compound	space group	case	method	remark	result	experiment
monoclinic Mg1 O6 Zn5	Cm, #8	-	MACE-MPA-0+D3(BJ) (machine-learned potential)	-	formation energy -1.79 eV/atom	-
trigonal Li2 Mn1 N2	P-3m1, #164	+1.5% uniaxial deformation along [1-100], cell otherwise fixed	LAK	-	largest spin moment on one atom 3.127 μB; energy relative to the unstrained cell 1.756 meV/atom; uniaxial stress, positive in tension 4.908 GPa	-
cubic SrTiO3	Pm-3m	-0.75% biaxial strain in the (111) plane	PET-OMAD-S (machine-learned potential)	-	volume 11.7 Å³/atom	unstrained SrTiO3 (Pm-3m): volume 11.91 Å³/atom (diffraction)
RuPtNi2Ge4	Pm	+2.4% biaxial strain in the (001) plane	PBEsol	-	longest distance from Ni to its first shell of neighbours 2.930 Å; strain normal to the (001) plane -2.864 %	-
AgAu2	Immm	-4.5% biaxial strain in the (001) plane, other dimensions held	EAM (force field)	-	lowest optical phonon at the zone centre (negative if imaginary) 87.70 cm⁻¹	-
Cd2SnZnO4	Amm2	at 6 GPa	PBE+D3(BJ)	-	volume 13.1 Å³/atom	-
trigonal Hf1 S2 Se2 Sn1	P3m1, #156	(0001) biaxial strain, ε_∥ = -4.5%, ε_⊥ = 0	GLLB-SC	-	mean electron effective mass 0.41 m_e	-
WReS2Se2	P-3m1	-	PBE+D3(BJ)	-	density 8.960 g/cm³; mean distance to the nearest neighbour 2.443 Å; lattice constant a 3.187 Å; lattice constant c 24.95 Å; mean distance from the Re site to its 6 nearest neighbours 2.472 Å	-
ScRuGa2	Fm-3m	-	PBE	-	volume 15.7 Å³/atom	-
rhombohedral C3 Fe17 Sc2	R-3m, #166	-1.2% [0001] uniaxial strain	revPBE	-	net magnetic moment 1.28 μB/atom	-
cubic Cu1 Li1 S1	F-43m, #216	-	r2SCAN+D3(BJ)	-	mean electron effective mass 0.25 m_e	-
Na3Sb	Pmm2	-	LDA	doubtful	mean Fermi velocity 6.896 10⁵ m/s	-
tetragonal Al2 O6 Pb1 Ti1	I-42m, #121	-	GW (G0W0@PBE)	doubtful: the step to a band edge, which was taken from another method's bands, may not hold here	calculated smallest direct gap 2.747 eV	-
CoAuCu2Sn4	P2/m	-3% biaxial strain in the (001) plane, other dimensions held	PBEsol	-	density of states within about 0.2 eV of the Fermi level 0.457 states/eV per atom; energy relative to the unstrained cell 28.16 meV/atom; mean in-plane stress, positive in tension -8.399 GPa	-
rhombohedral Ag3 P1 S3	R3c, #161	-	r2SCAN	-	density 5.057 g/cm³; mean distance to the nearest neighbour 2.267 Å; lattice constant a 10.45 Å; lattice constant c 9.395 Å; mean distance from the P site to its 3 nearest neighbours 2.143 Å	-
tetragonal Mn2 Sb3 Sr2 Zn1	I4mm, #107	-	r2SCAN	-	density of states at the Fermi level 0.258 states/eV per atom; spin polarisation near the Fermi level 10.04 %; largest spin moment on one atom 3.736 μB	-